Simulation summary

With PET-MAD-S 1.6 (machine-learned potential), we obtain for rhombohedral Cd$_5$ZnSSe$_5$ [No. 146] a volume of 27 Å³/atom.
Calculations on monoclinic ordered ZnS$_{0.5}$Se$_{0.5}$ [No. 5] with PBEsol yield a volume of 21 Å³/atom.
Calculations on hexagonal AsSCl [No. 186] with r2SCAN+D3(BJ) yield a volume of 22 Å³/atom.
With HSE06, we obtain for Y2ScInN4 [P4/mmm] (-1.5% biaxial strain in the (001) plane) a volume of 13 Å³/atom.
Calculations on SrZn2Ga [R-3m] with r2SCAN yield a volume of 23 Å³/atom.
Calculations on monoclinic Al$_4$S$_4$TeSe [No. 8] (ε$_{biax}$ = -4.5% in the (100) plane) with HSE06+D3(BJ) yield a volume of 20 Å³/atom.
Calculations on monoclinic lanthanum(III) sulfide (La$_2$S$_3$) [No. 12] with r2SCAN+D3(BJ)-ATM+SOC yield a volume of 31 Å³/atom. Experimentally, La2S3 (Pnma) has a volume of 25.78 Å³/atom (diffraction).
With AM05, we obtain for tetragonal AgMgAsS$_4$ [No. 82] a volume of 22 Å³/atom.
With LDA, we obtain for In4Al2NSbAs4 [Pm] (+1% uniaxial strain along [100]) a volume of 24 Å³/atom.
Calculations on tetragonal Cs$_2$MgCl$_4$ [No. 139] with BEEF-vdW yield a volume of 33 Å³/atom. In the lab, Cs2MgCl4 (Pnma) shows a volume of 34.72 Å³/atom (diffraction).
Calculations on tetragonal Zr$_2$InZn [No. 123] with PET-OMAD-S (machine-learned potential) yield a volume of 19 Å³/atom.
With PBEsol, we obtain for triclinic CaMg$_2$Al$_2$Se$_6$ [No. 1] a volume of 28 Å³/atom.
Calculations on rhombohedral MgZn$_4$S$_4$Te [No. 160] with MACE-MPA-0 (machine-learned potential) yield a volume of 23 Å³/atom.
Calculations on cubic Co$_3$Al [No. 221] with r2SCAN yield a volume of 12 Å³/atom.
Calculations on TlSnCl3 [R-3] with rVV10 yield a volume of 32 Å³/atom.
Calculations on tetragonal HfPd$_6$Cd [No. 123] with HSE06 yield a volume of 16 Å³/atom.
With PET-OMat-S (machine-learned potential), we obtain for tetragonal Ta$_5$Rh [No. 123] (ε$_{biax}$ = -1% in the (001) plane) a volume of 17 Å³/atom.
Calculations on tetragonal B$_2$PAs [No. 115] (uniaxial strain ε = -3.6% along [100]) with r2SCAN yield a volume of 12 Å³/atom.
With SevenNet-l3i5 (machine-learned potential), we obtain for orthorhombic MnIr$_2$ [No. 65] (uniaxial strain ε = +3.6% along [010]) a volume of 14 Å³/atom.
Calculations on orthorhombic gallium monochloride (GaCl) [No. 63] with LDA (remark: doubtful: it relaxed to a cell whose proportions differ from the given one's by over 8%) yield a volume of 24 Å³/atom.
Calculations on orthorhombic CaLaPdZn$_2$ [No. 44] with r2SCAN+SOC yield a volume of 22 Å³/atom.
With LDA, we obtain for trigonal MgZn$_3$Se$_2$Te$_2$ [No. 156] a volume of 25 Å³/atom.
With SevenNet-l3i5+D3(BJ) (machine-learned potential), we obtain for monoclinic CaMg$_5$Se$_6$ [No. 12] (ε$_{biax}$ = +0.5% in the (100) plane) a volume of 21 Å³/atom.
Calculations on cubic TiMnCoSn [No. 216] with r2SCAN yield a volume of 14 Å³/atom.
With HSE06, we obtain for Mg2PbSiSb4 [I-4] a volume of 33 Å³/atom.
Calculations on orthorhombic SrZn$_2$Si$_2$N [No. 69] with HSE06 yield a volume of 17 Å³/atom.
With CHGNet 0.3.0 (machine-learned potential), we obtain for cubic barium tin oxide a volume of 15 Å³/atom. As measured, it has a volume of 13.87 Å³/atom (diffraction).
With PET-OMat-S (machine-learned potential), we obtain for tetragonal Mg$_4$NiTl [No. 97] a volume of 20 Å³/atom.
With PET-OMAD-S (machine-learned potential), we obtain for tetragonal ordered Sn$_{0.25}$Ge$_{0.75}$ [No. 122] a volume of 26 Å³/atom.
Calculations on BSi2P [I-42d] (at 8 GPa) with PBEsol yield a volume of 14 Å³/atom.
Calculations on K2Li2SeTe [P4mm] (-2.4% uniaxial strain along [110]) with HISS yield a volume of 27 Å³/atom.
With LDA, we obtain for monoclinic zinc tungstate (ZnWO$_4$) [No. 13] (uniaxial strain ε = -1% along [010]) a volume of 11 Å³/atom. Experiment gives unstrained ZnWO4 (P2/c) a volume of 11.03 Å³/atom (diffraction).